Simulation summary

Compound & Symmetry & System & measured & Functional & Remark & Result \\
\hline
CClN & #44 & - & CClN (Pmmn): volume = 21.63 Å³/atom (diffraction) & rVV10 & - & volume 20.8 Å³ per atom \\
C$_{4}$H$_{8}$Cl$_{2}$N$_{8}$Zn & #14 & at p = 3 GPa & - & LDA & - & theoretical band gap 4.28 eV \\
Hf2MoPb & P4/mmm & - & - & r²SCAN & - & volume 20.3 Å³ per atom \\
tin monoxide & #31 & [100], [001] shear strain component = +4.5% & - & r2SCAN+D3(BJ) & - & hole mass (harmonic mean over directions) 0.724 m_e; energy relative to the unstrained cell 3.448 meV/atom; shear stress 1.259 GPa \\
C4H8I4Sn & P-421c & - & - & rVV10 & - & lowest optical phonon at the zone centre (negative if imaginary) 10.04 cm⁻¹ \\
TaMoCo4Al2 & P4/mmm & - & - & LDA & - & net magnetic moment 0.44 μB per atom \\
ZrSiSe$_{4}$ & #141 & - & - & WC & doubtful & mean electron effective mass 0.25 electron masses \\
Mg2Pb5Se2Te5 & R3m & - & - & r²SCAN & - & theoretical smallest direct gap 0.621 eV \\
MoSi$_{4}$C$_{5}$ & #160 & - & - & GFN1-xTB (tight binding) & - & volume 11.8 Å³ per atom \\
intermetallic AgAl$_{4}$ & #166 & -3.6% [1$\bar{1}$00] uniaxial strain & - & HISS & - & theoretical band gap 0.00 eV \\
intermetallic V$_{4}$CoNi$_{4}$ & #139 & - & - & LDA & - & theoretical band gap 0.00 eV \\
manganese tantalum selenide (MnTa$_{2}$Se$_{4}$) & #12 & - & - & BEEF-vdW & - & net magnetic moment 0.66 μB per atom \\
intermetallic Sr$_{2}$In$_{2}$Bi & #65 & - & - & r²SCAN & - & density of states within about 0.2 eV of the Fermi level 0.427 states/eV per atom \\
CrAlF6 & Fm-3m & on the lattice of MoAlF6 & - & HSE & - & theoretical band gap 4.84 eV \\
K$_{6}$AsBi & #187 & - & - & HSE & - & lattice constant a 6.013 Å; lattice constant c 10.64 Å; density 2.583 g/cm³; mean distance to the nearest neighbour 3.449 Å; shortest distance from Bi to its first shell of neighbours 3.472 Å; longest distance from Bi to its first shell of neighbours 3.956 Å \\
cobalt sulfide (Co$_{2}$S) & #63 & at p = 8 GPa & - & vdW-DF2 & - & volume 13.8 Å³ per atom \\
CaIn$_{2}$SiO$_{6}$ & #9 & - & - & HSE & - & theoretical smallest direct gap 3.790 eV \\
SrYMg4Pt2 & Amm2 & -2% uniaxial strain along [100] & - & GGA-PBEsol & - & density of states within about 0.2 eV of the Fermi level 0.595 states/eV per atom; energy relative to the unstrained cell 1.691 meV/atom; uniaxial stress, positive in tension -1.206 GPa \\
intermetallic AgCu$_{8}$ & #12 & - & - & LDA & doubtful: it includes the strain energy of another functional's geometry & formation energy 0.07 eV per atom \\
Li9Mg2GeO3 & P-3m1 & - & - & r²SCAN & - & volume 13.8 Å³ per atom \\
intermetallic Au$_{2}$CuZn & #123 & - & - & r²SCAN & doubtful & mean Fermi velocity 12.17 10⁵ m/s \\
rubidium magnesium antimonide (RbMgSb) & #129 & - & - & PBEsol+D3(BJ) & - & formation energy -0.66 eV per atom \\
2H-YCuO2 & P63/mmc & - & YCuO2 (phase not stated): optical gap = 3.5 eV & GW (G₀W₀@r2SCAN) & - & theoretical band gap 3.65 eV \\
tantalum molybdenum oxide (Ta$_{2}$MoO$_{8}$) & #35 & [010], [001] shear strain component = +2.25% & - & r²SCAN & doubtful: the cells may differ in a second way, such as a distortion that only some of them made, so their differences needn't come from the stated change & mean distance to the nearest neighbour 1.870 Å \\